First-principles data

Q: What does r2SCAN give for La2Ni12P5 (space group P21/m)?
A: The spin polarisation of the current, negative for the minority spin is 0.0 %, the lowest plasma frequency of any direction is 1.43 eV, the highest plasma frequency of any direction is 2.29 eV, the resistivity times mean free path is 25.4 10⁻¹⁶ Ω m², the resistivity times mean free path, along the best axis is 17.8 10⁻¹⁶ Ω m² and the resistivity times mean free path, along the worst axis is 41.0 10⁻¹⁶ Ω m².

Task: estimate the Boltzmann equation in PET-MAD, on a structure that the potential relaxed and DFT didn't result for Zn3WN4 (space group P-43m) (temperature: 300).
Answer: mean lattice thermal conductivity at 300 K by the Boltzmann equation in a learned potential 52.22 W/(m K), lattice thermal conductivity in its best direction at 300 K by the Boltzmann equation in a learned potential 52.22 W/(m K), lattice thermal conductivity in its worst direction at 300 K by the Boltzmann equation in a learned potential 52.22 W/(m K), ratio of the best direction's lattice thermal conductivity to the worst's at 300 K by the Boltzmann equation in a learned potential 1.00, mean lattice thermal conductivity with one isotope of each element at 300 K by the Boltzmann equation in a learned potential 61.61 W/(m K) and mean width of the phonons, as a share of their frequency, at 300 K by the Boltzmann equation in a learned potential 0.4 %

In the lab, Sm4O4Se3 (Amm2) shows a band gap of 1.9 eV (diffuse reflectance).
Task: estimate the r2SCAN result for Sm$_4$O$_4$Se$_3$ (space group Amm2) (remark: 4f levels left out).
Answer: computed band gap 1.7 eV

Task: estimate the r2SCAN result for CuZn2AlS4 (space group I-4).
Answer: density-of-states mass of the electrons 0.225 mₑ, electron mass in the lightest direction 0.225 mₑ, electron mass in the heaviest direction 0.248 mₑ, electrons' distance to the next band at their edge 0.75 eV, density-of-states mass of the holes 3.111 mₑ and hole mass in the lightest direction 1.289 mₑ

Measurements on CuBr (F-43m) find a hole mass of 1.4 m_e (weighted average).
Q: What does r2SCAN give for CuBr-IV (space group P4/nmm)?
A: The hole mass in the heaviest direction is 2.07 mₑ, the holes' distance to the next band at their edge is 0.00 eV, the electrons' least distance to the next band, among the states near their edge is 3.02 eV, the holes' least distance to the next band, among the states near their edge is 0.00 eV and the mean electron mass within the layers in r2SCAN is 0.27 mₑ.

Task: estimate the r2SCAN, of the electrons alone result for SbSeI (space group Pnma).
Answer: birefringence 0.918 and refractive index 3.128

Q: What does r2SCAN+rVV10 give for CsHgScI$_6$ (space group R3)?
A: The density-of-states mass of the electrons is 2.04 mₑ, the electron mass in the lightest direction is 1.48 mₑ, the electron mass in the heaviest direction is 14.51 mₑ, the electrons' distance to the next band at their edge is 1.01 eV, the density-of-states mass of the holes is 3.17 mₑ and the hole mass in the lightest direction is 2.04 mₑ.

Task: estimate the r2SCAN result for GdThIr2H4 (space group Amm2).
Answer: energy of formation -0.7 eV per atom

Q: What does HSE06 give for Rb2SrZnBi2 (space group I-4m2)?
A: The energy of formation is -0.4 eV per atom.

In the lab, Cu2CdGeS4 (orthorhombic, Pmn21) shows a density of 4.6 g/cm³ (from X-ray cell).
Q: What does r2SCAN give for Cu$_2$CdGeS$_4$ (space group P$\bar{4}$2c)?
A: The density is 4.59 g/cm³, the energy above competing phases is 19 meV/atom and the cohesive energy is 3.56 eV/atom.

Task: estimate the GW (G0W0@r2SCAN) result for KNaNb$_2$O$_6$ (space group Cm).
Answer: computed band gap 3.5 eV

Task: estimate the DD-r2SCANH with spin-orbit coupling result for CsIF (space group I4/mmm).
Answer: excess of the least direct gap over the band gap by DD-r2SCANH 0.00 eV

Task: estimate the r2SCAN result for VReO$_6$ (space group C2).
Answer: electronic permittivity 5.72, lowest optical vibration -16 cm⁻¹, highest vibration at Γ, with the longitudinal shift 1040 cm⁻¹, largest principal refractive index 2.71 and largest principal Born charge of V 8.98 e

Q: What does r2SCAN give for ScWC$_2$ (space group P6$_3$/m)?
A: The volume is 11 Å³ per atom.

Task: estimate the r2SCAN result for MgNH (space group P4/nmm).
Answer: change of the gap with temperature near 300 K at a fixed lattice, with r2SCAN's phonons -0.695 meV/K

Task: estimate the r2SCAN result for LaPtSb (space group F-43m).
Answer: volume 27 Å³ per atom

Task: estimate the r2SCAN result for LiLuPd2 (space group P4/mmm).
Answer: phonon-limited resistivity at 300 K along the best direction in r2SCAN 7.85 μΩ cm, ratio of the highest to the lowest resistivity by direction in r2SCAN 1.73, phonon-limited resistivity at 77 K by Ziman's formula in r2SCAN 2.07 μΩ cm, rise of the phonon-limited resistivity with temperature at 300 K in r2SCAN 0.36 % per K, Drude lifetime of the electrons at 300 K 26.1 fs and plasma energy in r2SCAN 4.14 eV

Q: What does perturbation theory for the dielectric response (r2SCAN) give for Tl$_2$BaS$_2$ (space group R$\bar{3}$m)?
A: The electronic permittivity behind the polarons is 6.91.

Task: estimate the HSE06 result for LiAlSi (space group F$\bar{4}$3m).
Answer: computed least direct gap 2.29 eV

Task: estimate the r2SCAN, for the best-conducting or the mean polarisation result for MgHgIn (space group I4mm).
Answer: energy of the lowest plasmon for the best-conducting or the mean polarisation 10.31 eV

Task: estimate the HSE06 with spin-orbit coupling where it matters result for MgAlTe2Br (space group P3m1).
Answer: mean electron mass 0.40 electron masses

Q: What does r2SCAN+rVV10 give for Cs$_2$NaCeCl$_6$ (space group Fm$\bar{3}$m)?
A: The volume is 32 Å³ per atom.

Q: What does r2SCAN give for Lu$_3$Pd$_2$PtPb$_3$ (space group P$\bar{6}$2m)?
A: The share of sunlight that a flat surface absorbs is 44 %, the plasmonic quality −ε1/ε2 at 633 nm is 0.00, the reflectance at 633 nm is 60 % and the transmittance of daylight through a film 10 nm thick is 26 %.

Q: What does r2SCAN, static, by perturbation theory give for SnPO3F (space group R3)?
A: The powder's static d is 1.79 pm/V and the static d for like polarisations in the best direction is 2.45 pm/V.

Q: What does r2SCAN give for NaCl-type ZrP?
A: The energy of formation is -1.5 eV per atom.

Q: What does r2SCAN give for Sr$_2$SiS$_3$F$_2$ (space group Pnma)?
A: The energy of formation is -2.6 eV per atom.

Experiment gives SrHBr (P4/nmm) a volume of 21.99 Å³/atom (diffraction).
Task: estimate the rev-vdW-DF2 result for SrHBr (space group P4/nmm).
Answer: volume 21 Å³ per atom

In experiments on TlCl (Pm-3m), the electron mass is 0.56 m_e (polaron mass, cyclotron resonance) and the hole mass is 0.58 m_e (along [100], polaron mass, X point, parallel to 100, cyclotron resonance).
Q: What does r2SCAN+rVV10 give for TlCl (space group Pm$\bar{3}$m)?
A: The density-of-states mass of the electrons is 0.52 mₑ, the electron mass in the lightest direction is 0.25 mₑ, the electron mass in the heaviest direction is 0.25 mₑ, the electrons' distance to the next band at their edge is 4.63 eV, the density-of-states mass of the holes is 0.95 mₑ and the hole mass in the lightest direction is 0.46 mₑ.

Task: estimate the r2SCAN+rVV10 result for rhombohedral BaTiO$_3$ (space group R3m).
Answer: computed Kane energy of the transition across the least direct gap 0.26 eV

Q: What does HSE06 give for MgCdSn$_2$O$_6$ (space group Amm2)?
A: The volume is 11 Å³ per atom.

Q: What does r2SCAN+rVV10 give for Sr3H3I2Br (space group Cmme)?
A: The density is 4.50 g/cm³ and the cohesive energy is 3.37 eV/atom.

Task: estimate the PBEsol result for Hf2C (space group R-3m).
Answer: resistivity at 300 K 24 μΩ cm